Crystal & Space group & Case & Method & Remark & Magnetic moment [μB/atom] & experiment \\
\hline
Co3 Ga1 Ge1 Mn3 & P4mm & - & DFT (LDA) & - & 1.27 & - \\
westerveldite (iron monoarsenide) & - & at 10 GPa & DFT-PBE & - & 0.00 & - \\
nickelous oxide & - & nanosheet & RPBE & - & 0.63 & - \\
H3 Mn1 Na1 & Pm3̄m & +0.75% biaxial strain in the (111) plane & DFT-HSE06 & not the ground state & 0.00 & - \\
RbNa2CrO3 & Pnma & - & PBE+U & - & 0.43 & - \\
Mo1 S4 V1 & P6̄m2 & +1% biaxial strain in the (0001) plane & DFT (LDA) & - & 0.07 & - \\
PtMn & P4/mmm & +3% uniaxial strain along [001] & DFT-PBEsol & - & 0.00 & - \\
Co1 Cu3 & Cmmm & - & LAK & - & 0.45 & - \\
PbCNi3 & Pm-3m & on the lattice of MgCNi3 & DFT-PBEsol & - & 0.00 & - \\
Cu1 O1 Te1 V1 & P4/nmm & - & DFT-r2SCAN & - & 0.53 & - \\
Fe6 Mn1 Pt1 & Cmmm & - & DFT-PBEsol & - & 2.11 & - \\
Cr1 Mn1 Te2 & Pmma & started as Pmma & DFT-PBE & - & 1.93 & - \\
Mn1 Pd1 Sb1 & F4̄3m & on the lattice of NiMnSb & r²SCAN+rVV10 & - & 1.35 & unstrained Mn1 Pd1 Sb1 (F-43m): net moment 1.32 μB/atom \\
Co1 Ni1 O6 Ti2 & R3 & +2.4% uniaxial strain along [0001] & DFT-r2SCAN & not the ground state & 0.50 & - \\
HfVO4 & R-3m & - & WC & - & 0.17 & - \\
VSn2PtS8 & - & sheet, -0.8% biaxial strain in its plane & DFT (LDA) & - & 0.08 & - \\
O8 Ti1 V3 & Cm & -3.6% biaxial strain in the (001) plane & rSCAN & - & 0.25 & - \\
Co3 Cu3 Fe1 Nb1 & P4̄m2 & - & DFT-PBEsol & - & 0.56 & - \\
cobalt ferrite & Fd3̄m & - & LAK & doubtful: the cell isn't fully relaxed & 1.86 & saturation moment per atom 0.529 μB (inverse spinel, extrapolated to 0 K) \\
Co2 Cu1 In1 & P3m1 & - & DFT-PBEsol & - & 0.83 & - \\
caesium nickel chloride & P6₃/mmc & +1.2% uniaxial strain along [0001] & DFT-PBEsol & - & 0.40 & - \\
Bi1 Cl12 Cs4 V1 & P3̄m1 & - & DFT (LDA) & - & 0.02 & - \\
Fe1 Ge1 Sc1 & P6̄2m & - & DFT-r2SCAN & - & 0.90 & - \\
Mo1 Se8 V2 W1 & P6̄m2 & - & DFT-PBE & - & 0.15 & - \\